Calculated properties

| formula | symmetry | case | functional | remark | result | measured |
|---|---|---|---|---|---|---|
| yttrium tantalum oxide YTaO₄ | P2₁ | - | GGA-PBE | - | direction-averaged hole mass m_h (harmonic mean) 1.847 mₑ; Hill-averaged shear modulus G_H 80.37 GPa; Young's modulus (Voigt–Reuss–Hill average) 206.0 GPa; highest zone-center phonon frequency of the computed cell 759.2 cm⁻¹ | YTaO4 (P2/c): Young's modulus 182 GPa (film, nanoindentation) |
| Hf2TiSnO8 | P2 | - | GGA-PBE | doubtful | direction-averaged hole mass m_h (harmonic mean) 4.157 mₑ | - |
| ordered Cd₀.₂Hg₀.₄Zn₀.₄Te | Cm | - | GGA-PBE | - | direction-averaged hole mass m_h (harmonic mean) 0.115 mₑ | - |
| ordered SiSe₀.₅S₁.₅ | Cm | - | RPBE+D3 | - | direction-averaged hole mass m_h (harmonic mean) 1.579 mₑ | - |
| Cu2GaBSe4 | I-4 | - | DFT-LDA | - | direction-averaged hole mass m_h (harmonic mean) 0.350 mₑ; Hill-averaged shear modulus G_H 41.35 GPa; Young's modulus (Voigt–Reuss–Hill average) 107.9 GPa; elastic stiffness constant C11 128.6 GPa; elastic stiffness constant C12 72.69 GPa | - |
| ordered Na₀.₅Li₀.₅Ta₀.₅Nb₀.₅O₃ | R3 | - | DFT-LDA | - | direction-averaged hole mass m_h (harmonic mean) 2.333 mₑ; Hill-averaged shear modulus G_H 78.78 GPa; Young's modulus (Voigt–Reuss–Hill average) 197.8 GPa; elastic stiffness constant C11 240.3 GPa; elastic stiffness constant C12 64.55 GPa; elastic stiffness constant C13 89.82 GPa | - |
| Cu₂WS₂Se₂ | Fmm2 | - | PBE+D3(BJ) | - | direction-averaged hole mass m_h (harmonic mean) 0.700 mₑ | - |
| barium zirconium tin oxide Ba₂ZrSnO₆ | Fm-3m | - | GGA-PBE | doubtful | direction-averaged hole mass m_h (harmonic mean) 1.237 mₑ | - |
| Al₂Ga₄P₃As₃ | Cm | - | GGA-PBE | - | direction-averaged hole mass m_h (harmonic mean) 0.212 mₑ; Hill-averaged shear modulus G_H 43.89 GPa; Young's modulus (Voigt–Reuss–Hill average) 109.0 GPa; highest zone-center phonon frequency of the computed cell 402.9 cm⁻¹; energy of mixing ΔE_mix (reference states: Ga₂PAs and Al₂PAs, both in space group P3m1) 2.715 meV atom⁻¹; VRH Poisson's ratio 0.242 | - |
| NaLaHf2O6 | Imm2 | - | GGA-PBEsol | doubtful | direction-averaged hole mass m_h (harmonic mean) 1.880 mₑ | - |
| ordered Ga₀.₂₅Al₀.₇₅As₀.₅Sb₀.₂₅P₀.₂₅ | Pm | - | GGA-PBEsol | - | direction-averaged hole mass m_h (harmonic mean) 0.174 mₑ; Hill-averaged shear modulus G_H 38.32 GPa; Young's modulus (Voigt–Reuss–Hill average) 97.06 GPa; highest zone-center phonon frequency of the computed cell 388.0 cm⁻¹; energy of mixing ΔE_mix (reference states: GaAl₃As₂Sb₂ and GaAl₃As₂P₂, both in space group Pm) 11.76 meV atom⁻¹; VRH Poisson's ratio 0.266 | - |
| Sn2SSe3 | Pm | - | r2SCAN+rVV10 | doubtful | direction-averaged hole mass m_h (harmonic mean) 0.626 mₑ | - |
| Sc3In2N5 | C2/m | - | GGA-PBEsol | doubtful | direction-averaged hole mass m_h (harmonic mean) 0.772 mₑ | - |
| Cd₆S₃TeSe₂ | P31m | - | GGA-PBEsol | - | direction-averaged hole mass m_h (harmonic mean) 0.173 mₑ | - |
| CdZn4S4Se | R3m | - | GGA-PBEsol | - | direction-averaged hole mass m_h (harmonic mean) 0.325 mₑ | - |
| Cu2InAlO4 | C2/m | - | GGA-PBE | doubtful | direction-averaged hole mass m_h (harmonic mean) 3.056 mₑ | - |
| ordered Sn₀.₂₅Ge₀.₂₅Si₀.₅O₂ | P1 | - | GGA-PBE | doubtful | direction-averaged hole mass m_h (harmonic mean) 4.746 mₑ | - |
| ordered BiBr₁.₅I₁.₅ | Cm | 2D form, 1 layer thick | PBE+D3(BJ) | doubtful | direction-averaged hole mass m_h (harmonic mean) 3.000 mₑ | - |
| aluminum selenide AlSe | C2/m | 2D form, 1 layer thick | PBEsol+D3(BJ) | - | direction-averaged hole mass m_h (harmonic mean) 0.748 mₑ | - |
| InAl2P2As | Imm2 | - | GGA-PBE | doubtful | direction-averaged hole mass m_h (harmonic mean) 0.522 mₑ | - |
| ordered CdS₀.₂₅Te₀.₂₅Se₀.₅ | Pm | - | DFT-LDA | doubtful | direction-averaged hole mass m_h (harmonic mean) 0.120 mₑ | - |
| YScGaAl₃N₆ | C2 | - | DFT-LDA | - | direction-averaged hole mass m_h (harmonic mean) 0.531 mₑ; energy of mixing ΔE_mix (reference states: ScGa₂Al₃N₆ and Y₂ScAl₃N₆, both in space group C2/m) 14.00 meV atom⁻¹ | - |
| LaYTa2O8 | C2 | - | GGA-PBE | - | direction-averaged hole mass m_h (harmonic mean) 1.901 mₑ | - |
| ordered Si₂Sn₀.₅Ge₀.₅C | Pm | - | GGA-PBE | doubtful: the gap is so narrow that the bands may be inverted | direction-averaged hole mass m_h (harmonic mean) 0.229 mₑ | - |
| ordered Cs₀.₇₅Rb₀.₂₅Cl | Im-3m | - | GGA-PBEsol | - | direction-averaged hole mass m_h (harmonic mean) 1.221 mₑ; Hill-averaged shear modulus G_H 11.05 GPa; Young's modulus (Voigt–Reuss–Hill average) 27.77 GPa; highest zone-center phonon frequency of the computed cell 126.3 cm⁻¹; energy of mixing ΔE_mix (reference states: RbCl and CsCl, both in space group Pm-3m) 6.662 meV atom⁻¹; VRH Poisson's ratio 0.256 | - |
| BiSbSe2Te | R3m | - | DFT-LDA | doubtful: the gap is so narrow that the bands may be inverted | direction-averaged hole mass m_h (harmonic mean) 0.111 mₑ | - |
| Ag3ClF2 | I4/mmm | - | SCAN | - | direction-averaged hole mass m_h (harmonic mean) 0.639 mₑ | - |
| ordered Na₀.₅Li₀.₅S | P3m1 | - | PBE+D3(BJ) | - | direction-averaged hole mass m_h (harmonic mean) 1.562 mₑ | - |
| ordered Cd₀.₂Hg₀.₂Zn₀.₆S | R3m | - | GGA-PBE | - | direction-averaged hole mass m_h (harmonic mean) 0.420 mₑ | - |
| magnesium cadmium mercury telluride Mg₂Cd₃HgTe₆ | C2 | - | r2SCAN meta-GGA | - | direction-averaged hole mass m_h (harmonic mean) 0.274 mₑ; energy of mixing ΔE_mix (reference states: MgHg₂Te₃ and MgCd₂Te₃, both in space group I-4m2) 1.280 meV atom⁻¹ | - |
| MoSeTe | P-3m1 | 2D form, 2-layer stack | RPBE | - | direction-averaged hole mass m_h (harmonic mean) 0.697 mₑ | - |
| Cs2Y2Hg2Se3S3 | Cm | - | r2SCAN meta-GGA | doubtful | direction-averaged hole mass m_h (harmonic mean) 0.556 mₑ | - |